Calculated properties

Task: estimate the DFT (r2SCAN) result for CsAuS2 (P4/mbm).
Answer: C$_{33}$ 118.2 GPa, C$_{44}$ 11.85 GPa, VRH Poisson's ratio 0.286, polycrystalline longitudinal sound velocity 2.825 km/s, polycrystalline shear wave velocity 1.547 km/s and Debye temperature from elastic constants 166.1 K

Task: estimate the DFT (PBEsol) result for matlockite-type barium hydride chloride.
Answer: C$_{33}$ 47.13 GPa, C$_{44}$ 19.38 GPa, VRH Poisson's ratio 0.283, polycrystalline longitudinal sound velocity 3.807 km/s, polycrystalline shear wave velocity 2.094 km/s and Debye temperature from elastic constants 247.3 K

Task: estimate the DFT (PBEsol) result for Pd$_4$Te (P-42$_1$c, #114).
Answer: C$_{33}$ 165.6 GPa, C$_{44}$ 37.40 GPa, VRH Poisson's ratio 0.408, polycrystalline longitudinal sound velocity 4.235 km/s, polycrystalline shear wave velocity 1.671 km/s and Debye temperature from elastic constants 220.8 K

Task: estimate the DFT (r2SCAN) result for Nb$_6$MoCr (I4/mmm, #139).
Answer: C$_{33}$ 281.6 GPa, C$_{44}$ 21.47 GPa, VRH Poisson's ratio 0.416, polycrystalline longitudinal sound velocity 5.220 km/s, polycrystalline shear wave velocity 1.979 km/s and Debye temperature from elastic constants 260.8 K

Task: estimate the DFT (PBEsol) result for CaNi$_4$Si$_2$ (I4/mcm, #140).
Answer: C$_{33}$ 292.5 GPa, C$_{44}$ 36.38 GPa, VRH Poisson's ratio 0.364, polycrystalline longitudinal sound velocity 6.043 km/s, polycrystalline shear wave velocity 2.791 km/s and Debye temperature from elastic constants 396.0 K

Task: estimate the DFT (PBEsol) result for LaTa$_2$Fe$_3$ (P4/mmm, #123).
Answer: C$_{33}$ 304.0 GPa, C$_{44}$ 31.69 GPa, VRH Poisson's ratio 0.336, polycrystalline longitudinal sound velocity 4.581 km/s, polycrystalline shear wave velocity 2.279 km/s and Debye temperature from elastic constants 304.7 K

Task: estimate the DFT (PBEsol) result for YZr$_4$Ru$_5$ (P4/mmm, #123).
Answer: C$_{33}$ 324.8 GPa, C$_{44}$ 62.60 GPa, VRH Poisson's ratio 0.303, polycrystalline longitudinal sound velocity 5.570 km/s, polycrystalline shear wave velocity 2.959 km/s and Debye temperature from elastic constants 380.6 K

Task: estimate the DFT (PBEsol) result for ScPtNiGa (P63mc).
Answer: C$_{33}$ 222.5 GPa, C$_{44}$ 49.05 GPa, VRH Poisson's ratio 0.357, polycrystalline longitudinal sound velocity 4.626 km/s, polycrystalline shear wave velocity 2.182 km/s and Debye temperature from elastic constants 293.6 K

Task: estimate the DFT (PBEsol) result for TiNbV (P4/nmm, #129).
Answer: C$_{33}$ 207.9 GPa, C$_{44}$ 21.33 GPa, VRH Poisson's ratio 0.400, polycrystalline longitudinal sound velocity 5.376 km/s, polycrystalline shear wave velocity 2.199 km/s and Debye temperature from elastic constants 296.1 K
As measured, TiNbV (alloy, Im-3m) has a Poisson's ratio of 0.36 (Hill average of constants from in-situ neutron diffraction).

Task: estimate the DFT (PBEsol) result for W$_2$Mo$_4$C$_5$Si (P3m1, #156).
Answer: C$_{33}$ 710.2 GPa, C$_{44}$ 256.5 GPa and VRH Poisson's ratio 0.243

Task: estimate the DFT (PBEsol) result for TaV2Mn3 (P4/mmm).
Answer: C$_{33}$ 500.4 GPa, C$_{44}$ 84.15 GPa, VRH Poisson's ratio 0.306, polycrystalline longitudinal sound velocity 6.390 km/s, polycrystalline shear wave velocity 3.380 km/s and Debye temperature from elastic constants 487.7 K

Task: estimate the DFT (PBEsol) result for Mg$_3$Au$_4$Zn (P4/mmm, #123).
Answer: C$_{33}$ 117.1 GPa, C$_{44}$ 59.64 GPa, VRH Poisson's ratio 0.360, polycrystalline longitudinal sound velocity 3.534 km/s, polycrystalline shear wave velocity 1.652 km/s and Debye temperature from elastic constants 216.4 K

Q: What does DFT (PBEsol) give for Ta$_4$NbIr$_5$ (P4/mmm, #123)?
A: The C$_{33}$ is 499.8 GPa, the C$_{44}$ is 152.3 GPa, the VRH Poisson's ratio is 0.314, the polycrystalline longitudinal sound velocity is 4.947 km/s, the polycrystalline shear wave velocity is 2.579 km/s and the Debye temperature from elastic constants is 343.8 K.

Task: estimate the DFT (PBEsol) result for Ba$_2$TaO$_4$ (I4/mmm, #139).
Answer: C$_{33}$ 215.1 GPa, C$_{44}$ 39.30 GPa, VRH Poisson's ratio 0.304, polycrystalline longitudinal sound velocity 5.121 km/s, polycrystalline shear wave velocity 2.719 km/s and Debye temperature from elastic constants 361.6 K

Task: estimate the DFT (PBEsol) result for ZrTiGe (I4/mmm, #139).
Answer: C$_{33}$ 285.3 GPa, C$_{44}$ 85.72 GPa and VRH Poisson's ratio 0.288

Task: estimate the DFT (r2SCAN) result for Mg$_3$PdAl$_3$Ge$_2$ (P-62m, #189).
Answer: C$_{33}$ 134.2 GPa, C$_{44}$ 43.82 GPa, VRH Poisson's ratio 0.272, polycrystalline longitudinal sound velocity 5.814 km/s, polycrystalline shear wave velocity 3.253 km/s and Debye temperature from elastic constants 415.1 K

Q: What does AM05 give for Ba$_2$PbBr$_3$I$_3$ (P-62m, #189)?
A: The C$_{33}$ is 39.82 GPa, the C$_{44}$ is 17.85 GPa, the highest Γ-point phonon frequency of the simulation cell is 125.7 cm-1, the VRH Poisson's ratio is 0.294, the polycrystalline longitudinal sound velocity is 2.921 km/s and the polycrystalline shear wave velocity is 1.578 km/s.

Task: estimate the DFT (PBEsol) result for HfZrCu$_6$ (R-3, #148).
Answer: C$_{33}$ 290.9 GPa, C$_{44}$ 18.34 GPa, VRH Poisson's ratio 0.403, polycrystalline longitudinal sound velocity 4.484 km/s, polycrystalline shear wave velocity 1.806 km/s and Debye temperature from elastic constants 253.0 K

Task: estimate the DFT (PBEsol) result for Pt3Zn2 (R-3m).
Answer: C$_{33}$ 344.9 GPa, C$_{44}$ 57.98 GPa, VRH Poisson's ratio 0.361, polycrystalline longitudinal sound velocity 4.287 km/s, polycrystalline shear wave velocity 2.000 km/s and Debye temperature from elastic constants 275.6 K

Q: What does DFT (PBEsol) give for HfPdCu (P4/mmm)?
A: The C$_{33}$ is 307.9 GPa, the C$_{44}$ is 71.01 GPa and the VRH Poisson's ratio is 0.343.

Q: What does DFT (PBEsol) give for Mg$_3$ZnIn$_2$ (P4/mmm, #123)?
A: The C$_{33}$ is 74.48 GPa, the C$_{44}$ is 12.77 GPa, the VRH Poisson's ratio is 0.327, the polycrystalline longitudinal sound velocity is 3.866 km/s, the polycrystalline shear wave velocity is 1.960 km/s and the Debye temperature from elastic constants is 237.9 K.

Task: estimate the DFT (PBEsol) result for CaZnGe (P-62m, #189).
Answer: C$_{33}$ 111.8 GPa, C$_{44}$ 50.05 GPa, VRH Poisson's ratio 0.215, polycrystalline longitudinal sound velocity 4.842 km/s, polycrystalline shear wave velocity 2.917 km/s and Debye temperature from elastic constants 355.0 K

Q: What does DFT (PBEsol) give for HfZrAg$_2$ (P4mm, #99)?
A: The C$_{33}$ is 168.4 GPa, the C$_{44}$ is 81.90 GPa and the VRH Poisson's ratio is 0.307.

Q: What does hybrid DFT (HSE06) give for Sr$_3$PdAl$_3$Ge$_2$ (P-62m, #189)?
A: The C$_{33}$ is 120.8 GPa, the C$_{44}$ is 55.84 GPa, the highest Γ-point phonon frequency of the simulation cell is 280.6 cm-1, the VRH Poisson's ratio is 0.229, the polycrystalline longitudinal sound velocity is 4.744 km/s and the polycrystalline shear wave velocity is 2.813 km/s.